First-principles data

Compound & Symmetry & Case & expt. & Functional & Cell volume per atom [Å³ per atom] \\
\hline
NaCsSeF₆ & #149 & -2% biaxial strain in the (0001) plane & - & r2SCAN & 19.8 \\
ZnRb₂I₃Cl & #71 & - & - & SevenNet-l3i5 (machine-learned potential) & 39.4 \\
InCaF₆ & #225 & - & - & PBEsol & 20.0 \\
ZnNb₃ & #223 & - & - & WC & 16.7 \\
Al₄Ag & #166 & - & - & r²SCAN+rVV10 & 16.1 \\
In₂SeBrCl₃ & #42 & - & - & HSE06 & 33.5 \\
HfCoGe & P4/nmm & - & - & r2SCAN & 15.2 \\
SrAgSCl & P4/nmm & -2.4% uniaxial strain along [001] & - & PET-MAD-S 1.6 (machine-learned potential) & 22.9 \\
tantalum pentoxide & #65 & - & Ta2O5 (Pmmm): volume = 12.73 Å³/atom (diffraction) & rev-vdW-DF2 & 13.7 \\
GaRuSr₂ & #160 & -0.75% biaxial strain in the (0001) plane & - & PBEsol & 31.5 \\
PdNi₂Cr & #123 & - & - & MACE-MPA-0 (machine-learned potential) & 12.7 \\
InGa₃AsBi₃ & #38 & +0.5% biaxial strain in the (001) plane & - & MACE-MPA-0+D3(BJ) (machine-learned potential) & 30.8 \\